Simulation summary

| crystal | symmetry | system | functional | remark | result | experiment |
|---|---|---|---|---|---|---|
| Co2In3Ni | P4/mmm | - | PBEsol+SOC | - | total magnetic moment per atom 0.19 μB per atom | - |
| NiSSi | Pca21 | - | MS-B86bl | - | average electron effective mass 1.10 mₑ | - |
| Ag6Ni | R-3m | - | LDA | doubtful: it includes the strain energy of another functional's geometry | E_f 0.18 eV atom⁻¹ | - |
| SnAl2O4 | Cmcm | - | DD-r²SCANH | - | calculated electronic band gap 2.98 eV | - |
| Al5Co2Ru3 | R-3m | at 3 GPa | LAK | - | mean atomic volume 12.7 Å³/atom | - |
| GeMg2SiSr2 | Pmc21 | - | B3LYP | - | calculated smallest direct gap 0.928 eV; median energy of optical transitions 3.192 eV | - |
| Al4Cr3Fe | P4/mmm | - | r²SCAN+rVV10 | not the ground state | total magnetic moment per atom 1.31 μB per atom | - |
| Al3GaOs2 | C2 | - | HSE06 | - | calculated electronic band gap 1.02 eV | - |
| MgTe | F-43m | +0.5% biaxial strain in the (110) plane | PET-MAD-S 1.6 (machine-learned potential) | - | mean atomic volume 33.9 Å³/atom | unstrained MgTe (P63mc): volume = 32.42 Å³/atom (diffraction) |
| calcite-type manganous carbonate | - | +2% uniaxial strain along [0001], other dimensions held | r2SCAN | - | calculated smallest direct gap 3.567 eV | - |
| Al3B3N4P2 | P3m1 | - | r²SCAN+rVV10 | - | DOS within ~0.4 eV of EF 0.090 states/eV per atom | - |
| BaLa5S8 | I-4 | - | r2SCAN | - | lattice constant a 8.878 angstrom; lattice parameter c 8.815 angstrom; theoretical density 5.202 g/cm3; mean nearest-neighbour distance 2.939 angstrom | - |
| Hg2MgTe4Zn | R3m | - | PBEsol | without LO-TO splitting | top zone-centre optical mode 261 cm⁻¹ | - |
| body-centered cubic vanadium metal | - | +2% biaxial strain in the (111) plane | TM | - | DOS within ~0.2 eV of EF 1.706 states/eV per atom; average electron speed at the Fermi level 3.982 10⁵ m/s; E_strain 0.835 meV/atom; mean biaxial stress (tension positive) 0.738 GPa | - |
| BeGeTe4Tl2 | I-42m | I-42m order with 33% unlike pairs | LAK | doubtful: it includes the strain energy of another functional's geometry | ΔE relative to the I-42m ordered structure (100% unlike pairs) 61.15 meV/atom | - |
| CrPd2Ag | P4/mmm | at 16 GPa | PBEsol | - | lattice constant a 3.865 angstrom; lattice parameter c 3.656 angstrom; theoretical density 11.33 g/cm3; mean nearest-neighbour distance 2.660 angstrom; shortest Pd–X distance (X in the first shell) 2.660 angstrom; longest Pd–X distance (X = first-shell neighbor) 2.733 angstrom | - |
| NiW3 | Fm-3m | - | EAM (force field) | - | mean atomic volume 15.1 Å³/atom | - |
| CaS2Sn | P4/mmm | - | HSE06 | - | mean atomic volume 23.9 Å³/atom | - |
| Pb7Se3Te4 | R-3m | R-3m order with 29% unlike pairs | r2SCAN | - | theoretical density 8.028 g/cm3; mean nearest-neighbour distance 3.171 angstrom; lattice constant a 4.513 angstrom; lattice parameter c 77.31 angstrom | - |
| O6PtY2Zn | C2/m | - | r2SCAN | doubtful | average electron effective mass 1.67 mₑ | - |
| Cd4MnRh2 | P4/mmm | on the lattice of MnRh2Ga4 | BEEF-vdW | - | calculated electronic band gap 0.00 eV | - |
| tetragonal BiOBr | P4/nmm | - | r²SCAN+rVV10 | - | hole effective mass mh* harmonically averaged over directions 0.982 mₑ | - |
| Al4As4InN | Imm2 | - | r2SCAN | - | mean atomic volume 20.9 Å³/atom | - |
| PbZn3Te4 | I-42m | - | PBEsol | doubtful | mean high-frequency relative permittivity 10.04; polarization-averaged long-wavelength refractive index 3.168 | - |